First-principles data

crystal	symmetry	experimental value	method	remark	maximum zone-center phonon frequency (no LO-TO splitting) [cm^-1]
Ti₄GaC₂	No. 63	-	r2SCAN	without LO-TO splitting	631
K₃Sm(BO₃)₂	No. 62	-	r2SCAN	has imaginary modes; without LO-TO splitting	1375
La3(SeO3)4F	P63mc	-	r2SCAN	has imaginary modes; without LO-TO splitting	857
Ag₂PbGeS₄	No. 40	-	r2SCAN	without LO-TO splitting	385
ZnMoO₄ (zinc molybdenum oxide)	No. 14	ZnMoO4 (P2/c): highest zone-centre phonon = 878 cm⁻¹ (powder, FT-Raman)	r2SCAN	without LO-TO splitting	949
α-Sr₂VO₄	-	highest zone-centre phonon = 605 cm⁻¹ (polycrystal, 280 K, Lorentz fit to infrared reflectivity)	PBEsol+U	without LO-TO splitting	587
NaZnZr2F11	C2/m	-	r2SCAN	has imaginary modes; without LO-TO splitting	631
Cs₃Y₂Br₉	No. 167	-	r2SCAN+rVV10	without LO-TO splitting	227
Cs₄SnO₄	No. 14	-	r2SCAN+rVV10	without LO-TO splitting	642
La₂NiPtO₆	No. 14	-	r2SCAN+U	without LO-TO splitting	635
ordered Mg₀.₂₅Zn₀.₇₅Se	No. 215	-	r2SCAN	without LO-TO splitting	301
Ag₃TaTe₂Se₂	No. 35	-	r2SCAN+rVV10	without LO-TO splitting	253